In5Te6 (space group C2/m), neutral carbon interstitial defect (C(i)), 33-atom cell, In-rich by r²SCAN -> defect formation energy 3.40 eV
MnFe2Co, (11-20) film, about 7 Å thick by PBEsol (remark: doubtful) -> calculated band gap 0.00 eV
Cu2HgSSe3Si (space group Cm), (010) slab, 4.0 Å film by PBEsol -> surface energy 0.40 J m⁻²
BaSrGe3 (space group Cmcm), (001) surface, 10.5 Å film by HISS -> near-Fermi-level density of states (DOS, window half-width ≈ 0.2 eV) 0.321 states/eV per atom
Ca2Pd6Sn (space group P-3m1) by r2SCAN+D3(BJ)+SOC -> near-Fermi-level density of states (DOS, window half-width ≈ 0.2 eV) 0.358 states/eV per atom
Bi4S2Sb2Te7, substitutional cadmium impurity at the bismuth site (Cd(Bi)) (site 2 of 4) in a sheet, 12.5% Cd by TM (remark: doubtful) -> work function Φ 5.32 eV
NiRu4Si5 (space group C2/m) by PBEsol -> lowest zone-center optical phonon frequency (negative if imaginary) 86.27 cm⁻¹
AuNb2 (space group P4/nmm), (100) slab, 5.0 Å film by PBEsol -> surface energy 2.29 J m⁻²
BaPd2Sb2 (space group P4/nmm) by r²SCAN -> near-Fermi-level density of states (DOS, window half-width ≈ 0.4 eV) 0.500 states/eV per atom
Cu2MoSe4 (space group I-42m), sheet, 4 layers by optPBE-vdW -> average electron effective mass 0.90 m₀
LiNbO3-type lithium tantalate, substitutional tellurium impurity at the tantalum site (Te(Ta)), 25% Te by PBEsol (remark: doubtful) -> total magnetization of the cell 0.321 Bohr magnetons, largest local magnetic moment (spin contribution) 0.050 Bohr magnetons
Ag5Al3Sr2 (space group C222), substitutional cadmium impurity at the silver site (Cd(Ag)) (site 4 of 4), 1 in 15 by HSE06 -> substitution energy -0.05 eV
IrRuSi2Sr (space group I-4m2), (100) slab, 6.2 Å film by HSEsol -> near-Fermi-level density of states (DOS, window half-width ≈ 0.2 eV) 0.302 states/eV per atom
Mg2YPd (space group Cmcm), Pt substituting for Pd, 1 in 6 by HSE06 -> substitution energy -0.73 eV
In10La2MnRe (space group I4/mmm) by LDA -> near-Fermi-level density of states (DOS, window half-width ≈ 0.4 eV) 0.641 states/eV per atom, spin polarization near the Fermi level -33.18 %, largest local magnetic moment (spin contribution) 2.881 Bohr magnetons
ordered BaPdSe1.5S0.5 (space group Pm) by ωB97X -> calculated band gap 5.29 eV
Al4CuNi2 (space group R-3m) by PBEsol -> single-crystal elastic constant C33 241.1 GPa, single-crystal elastic constant C44 56.79 GPa, isotropic Poisson ratio (VRH) 0.312, speed of sound (longitudinal, polycrystalline) 6.487 km/s, polycrystalline shear wave velocity 3.394 km/s, Debye temperature from elastic constants 477.4 K
Al2Co3Ir2Ti (space group P-4m2), neutral cobalt vacancy defect (Vac(Co)) (8-fold site), 32-atom cell by r²SCAN -> mean radial displacement of the defect's first coordination shell (positive outward) 0.041 Å, max. displacement of host atoms 0.060 Å
CrInS3, neutral indium vacancy defect (Vac(In)) in a sheet, 20-atom cell by r²SCAN (remark: doubtful) -> ionization potential 6.60 eV
bismuth pyrotitanate (Bi2Ti2O7) (space group C2/m), (110) slab, 16.7 Å film by vdW-DF3-opt2 -> electron affinity (EA) 3.79 eV
ordered In0.75Al0.25As0.75Sb0.25 (space group Pm), neutral indium-on-antimony antisite defect (In(Sb)), 32-atom cell by HISS (remark: doubtful) -> calculated largest gap near EF 0.620 eV, calculated ε(lowest unoccupied) − ε(highest occupied) 0.620 eV
CuInS2 (space group Pnma) by PBEsol (remark: doubtful: the gap is so narrow that the bands may be inverted) -> average electron effective mass 0.06 m₀ [observed: CuInS2 (I-42d): electron mass = 0.16 m_e]
O7Sn2Sr3 (space group Cmcm), substitutional gold impurity at the tin site (Au(Sn)), 1 in 4 by r2SCAN-L (remark: doubtful: the cell's symmetry or starting geometry may have kept it from a lower structure) -> calculated largest gap near EF 0.866 eV, calculated ε(lowest unoccupied) − ε(highest occupied) 0.000 eV
In6SSe5 (space group P3m1) by r2SCAN+D3(BJ) -> length of lattice vector a 3.998 Å, unit-cell parameter c 25.14 Å